Q: What does DD-r2SCANH give for Sc3AlO6 (space group No. 148)?
A: The calculated energy gap is 7.42 eV.

Task: estimate the HSE result for ZnAlON (space group No. 26).
Answer: formation energy per atom -1.58 eV per atom

Q: What does GGA-PBEsol give for SrAg4Cd (space group No. 187)?
A: The formation energy per atom is -0.20 eV per atom.

Task: estimate the Boltzmann equation in r2SCAN result for AgAuO2 (space group No. 14).
Answer: relative coherence contribution to the lattice thermal conductivity at 300 K (BTE, r2SCAN) 1.86 %, κph anisotropy ratio (max/min, 300 K, r2SCAN-BTE) 1.61, smallest eigenvalue of the κL tensor at 300 K (r2SCAN-BTE) 5.59 W/m-K, r2SCAN Boltzmann-equation mean phonon linewidth relative to frequency at 300 K 1.32 % and r2SCAN direction-averaged lattice thermal conductivity κL at 300 K 6.75 W/m-K

Task: estimate the r²SCAN result for CuHgTeI (space group No. 51).
Answer: volumetric mass density 6.77 g/cm^3, ΔE vs. competing phases 23 meV atom⁻¹ and cohesive energy 2.19 eV per atom

Q: What does isotropic Eliashberg theory in r2SCAN give for ZrNbSi (space group No. 62)?
A: The isotropic Eliashberg Tc is 0.0 K.

Q: What does r2SCAN+rVV10 give for MnHfI6 (space group No. 163)?
A: The calculated energy gap is 2.07 eV.

Q: What does r²SCAN give for the (100) face of BaCd2O3 (space group No. 44)?
A: The ionization potential is 4.56 eV.

Task: estimate the r²SCAN result for Fe5Al4 (space group I4/mmm).
Answer: volumetric mass density 5.54 g/cm^3, ΔE vs. competing phases 71 meV atom⁻¹, cohesive energy 4.36 eV per atom and DOS at EF 0.49 per eV per atom

Task: estimate the r2SCANh result for AgCdAlTe3 (space group Cm).
Answer: calculated energy gap 1.42 eV

Task: estimate the r2SCAN+rVV10 result for Y3ScO6 (space group R-3).
Answer: shear modulus of elasticity 68 GPa and modulus of elasticity in tension 178 GPa

Task: estimate the anisotropic Eliashberg theory in r2SCAN result for A15 Mo3Si (space group No. 223).
Answer: Tc (anisotropic Eliashberg, r2SCAN, any SOC correction included) 0.8 K

Q: What does r2SCAN+rVV10, from the optical spectrum give for Tm3InN (space group Pm-3m)?
A: The intraband plasma frequency is 3.38 eV.

Task: estimate the r²SCAN result for Zr2Ta2C3 (space group No. 166).
Answer: formation energy per atom -0.86 eV per atom

Q: What does r2SCAN, at 300 K with vibrations give for PrAlO3 (space group No. 167)?
A: The r2SCAN volume at 300 K including vibrational effects is 10.88 Å³/atom.
When it is measured, the volume is 10.78 Å³/atom (diffraction).

Q: What does the bands' velocities (r2SCAN, with PBEsol's spin-orbit correction) give for Pt3Ag4 (space group No. 12)?
A: The bare plasma frequency from the r2SCAN functional, after any correction for spin-orbit effects is 4.91 eV.